When Na2CrSe2 (space group Cmcm) is calculated with GGA-PBE, the largest atomic moment is 3.16 μB, the magnetisation is 0.00 T and the lead of parallel spins over the best other order is -199 meV per magnetic atom.

When tetragonal F5K9P4V2 (space group I4mm) is calculated with r²SCAN (remark: the magnetic order is undecided), the largest atomic moment is 1.14 μB, the magnetisation is 0.05 T and the lead of parallel spins over the best other order is 0.0 meV per magnetic atom.

We ran r2SCAN+U on tetragonal Ba2FeO6Re (space group I4/mmm) and found that its largest atomic moment is 3.46 μB, its magnetisation is 0.26 T, its size of the spin polarisation at Fermi level is 100 % and its lead of parallel spins over the best other order is 39 meV per magnetic atom. In the lab, Ba2FeO6Re (I4/mmm) shows a saturation moment per atom of 0.3 μB (high-field magnetization).

We ran r²SCAN on hexagonal MgScTl (space group P6_3/mmc) and found that its largest atomic moment is 0.10 μB and its size of the spin polarisation at Fermi level is 28 %.

We ran r2SCAN+U+rVV10 on monoclinic Cl5Cr2Cs2F (space group Cc) and found that its largest atomic moment is 3.12 μB, its magnetisation is 0.00 T and its lead of parallel spins over the best other order is -8 meV per magnetic atom.

When cubic GdInPd2 (space group Fm-3m) is calculated with GGA-PBE, the largest atomic moment is 6.97 μB, the magnetisation is 0.00 T, the size of the spin polarisation at Fermi level is 0.0 % and the lead of parallel spins over the best other order is -5 meV per magnetic atom.

We ran r²SCAN on cubic FeHPt3 (space group Pm-3m) and found that its largest atomic moment is 3.65 μB, its magnetisation is 0.00 T, its size of the spin polarisation at Fermi level is 0.0 % and its lead of parallel spins over the best other order is -89 meV per magnetic atom.

We ran GGA-PBE on tetragonal Cs5GdS4 (space group I-4) and found that its largest atomic moment is 6.90 μB, its magnetisation is 0.18 T and its lead of parallel spins over the best other order is 0.0 meV per magnetic atom.

When orthorhombic Br4Li2Ni (space group Cmmm) is calculated with r²SCAN, the largest atomic moment is 1.56 μB, the magnetisation is 0.00 T and the lead of parallel spins over the best other order is -5 meV per magnetic atom.

We ran r2SCAN+U on tetragonal F7Fe2Tl (space group P4/mbm) and found that its largest atomic moment is 4.04 μB, its magnetisation is 0.00 T and its lead of parallel spins over the best other order is -121 meV per magnetic atom.

We ran r²SCAN on hexagonal AsNpPd (space group P6_3/mmc) and found that its largest atomic moment is 3.81 μB, its magnetisation is 0.74 T, its size of the spin polarisation at Fermi level is 81 % and its lead of parallel spins over the best other order is 6 meV per magnetic atom.

When hexagonal Sb5TiU3 (space group P6_3/mcm) is calculated with r2SCAN+rVV10, the largest atomic moment is 2.49 μB, the magnetisation is 0.42 T, the size of the spin polarisation at Fermi level is 50 % and the lead of parallel spins over the best other order is 7 meV per magnetic atom.